Computed values

## antimony tritelluride (space group R$\bar{3}$m), -1% biaxial strain in the (0001) plane
PBE+D3(BJ) results
lattice constant a: 4.231 Å
lattice constant c: 30.13 Å
density: 6.677 g/cm³
mean distance to the nearest neighbour: 3.025 Å
shortest distance from Sb to its first shell of neighbours: 2.996 Å
longest distance from Sb to its first shell of neighbours: 3.142 Å
experiment: unstrained Sb2Te3 (R-3m): a = 4.25 Å (hexagonal cell); unstrained Sb2Te3 (rhombohedral, R-3m): density = 6.5 g/cm³

## indium scandium oxide InSc$_{3}$O$_{6}$ (space group R3), +2% biaxial strain in the (0001) plane
DFT-PBEsol results
volume: 12.2 Å³ per atom

## MnP-type vanadium monoarsenide
DFT-PBE results
lattice constant a: 5.867 Å
lattice constant b: 3.341 Å
lattice constant c: 6.272 Å
density: 6.800 g/cm³
mean distance to the nearest neighbour: 2.436 Å
shortest distance from V to its first shell of neighbours: 2.436 Å
experiment: a = 5.85, b = 3.366, c = 6.289 Å (powder X-ray diffraction, on the paper's own axes), density = 6.28 g/cm³

## CdCl2-type cobalt dichloride, +1.6% uniaxial strain along [11-20]
B3LYP results
magnetic moment: 1.00 μB per atom

## 4H-carborundum, +0.5% biaxial strain in the (0001) plane
revPBE results
hole mass (harmonic mean over directions): 0.599 m_e
energy relative to the unstrained cell: 0.701 meV/atom
mean in-plane stress, positive in tension: 2.777 GPa
experiment: unstrained SiC (4H, P63mc): hole mass = 1 m_e (300 K)

## Cu$_{3}$F$_{2}$Br$_{4}$ (space group I4/mmm)
DFT-PBEsol results
density of states within about 0.2 eV of the Fermi level: 0.653 states/eV per atom

## InGa2P3 (space group Imm2), +2% biaxial strain in the (001) plane
GFN1-xTB (tight binding) results
volume: 23.8 Å³ per atom

## alpha-anhydrous magnesium chloride, +2.4% biaxial strain in the (0001) plane
PBE+D2 results
energy relative to the unstrained cell: 6.372 meV/atom
mean in-plane stress, positive in tension: 1.788 GPa